SnGe5N8 in F-43m was studied in GLLB-SC, where its hole mass (harmonic mean over directions) equals 0.966 m_e. 2H-tungsten(IV) sulfide (under uniaxial strain of -2.25% in the [112̄0] direction) was studied in DFT (LDA), where its hole mass (harmonic mean over directions) equals 0.678 m_e, its energy relative to the unstrained cell equals 7.487 meV/atom and its uniaxial stress, positive in tension equals -6.206 GPa. In the lab, WS2 (single layer, P63/mmc) shows a hole mass of 0.4 m_e (monolayer, film, 110 K, ARPES). MgZn₂O₃ (magnesium zinc oxide) in C2/m (biaxially strained by +1.5% in the (001) plane, cell otherwise fixed) was studied in DFT-PBEsol (remark: doubtful), where its hole mass (harmonic mean over directions) equals 1.663 m_e. LuScSi₂O₇ in C2 was studied in DFT-r2SCAN, where its hole mass (harmonic mean over directions) equals 2.970 m_e. Within RPBE, Ga₃PAs₂ in P3m1 ([0001]–[11̄00] shear strain: +0.75%) is found to have a hole mass (harmonic mean over directions) of 0.110 m_e. C40 tungsten silicide (biaxially strained by -3% in the (0001) plane) was studied in DFT-PBE (remark: doubtful: the gap is so narrow that the bands may be inverted), where its hole mass (harmonic mean over directions) equals 0.566 m_e. ordered Ge₁.₅Si₁.₅N₄ in P6̄ (biaxially strained by -3% in the (0001) plane) was studied in DFT-PBEsol, where its hole mass (harmonic mean over directions) equals 1.305 m_e, its energy relative to the unstrained cell equals 30.50 meV/atom and its mean in-plane stress, positive in tension equals -14.31 GPa. Within DFT-PBEsol, Ca₂Mg₂OF₆ in Pmmn (biaxially strained by +2% in the (001) plane) (remark: doubtful) is found to have a hole mass (harmonic mean over directions) of 8.236 m_e. Within DFT (LDA), BaSr₂Ti₃O₉ (barium strontium titanium oxide) in P4/mmm (under uniaxial strain of +1.5% in the [110] direction) is found to have a hole mass (harmonic mean over directions) of 1.138 m_e. Al₆As₅Sb in P3m1 was studied in GLLB-SC, where its hole mass (harmonic mean over directions) equals 0.308 m_e. Within DFT-PBE, Al₂TaNbO₈ (aluminum tantalum niobium oxide) in Cm (biaxially strained by +2% in the (010) plane, cell otherwise fixed) (remark: doubtful) is found to have a hole mass (harmonic mean over directions) of 3.211 m_e. zinc silicon nitride in R3m (at 10 GPa) was studied in DFT-r2SCAN, where its hole mass (harmonic mean over directions) equals 0.725 m_e. ordered Ge₀.₂Si₀.₈ in R3m (under uniaxial strain of +1% in the [0001] direction) was studied in DFT-PBEsol, where its hole mass (harmonic mean over directions) equals 0.187 m_e, its energy relative to the unstrained cell equals 1.114 meV/atom and its uniaxial stress, positive in tension equals 1.732 GPa. Within mBJ, ordered Sn₀.₇₅Si₀.₂₅O₂ in R3̄ (biaxially strained by +1.6% in the (0001) plane) (remark: doubtful) is found to have a hole mass (harmonic mean over directions) of 2.250 m_e. TaSbO₅ in I4mm was studied in DFT-PBE (remark: doubtful), where its hole mass (harmonic mean over directions) equals 1.499 m_e. Within PBE+D3(BJ), WMo₃S₆Se₂ in Cm is found to have a hole mass (harmonic mean over directions) of 0.774 m_e.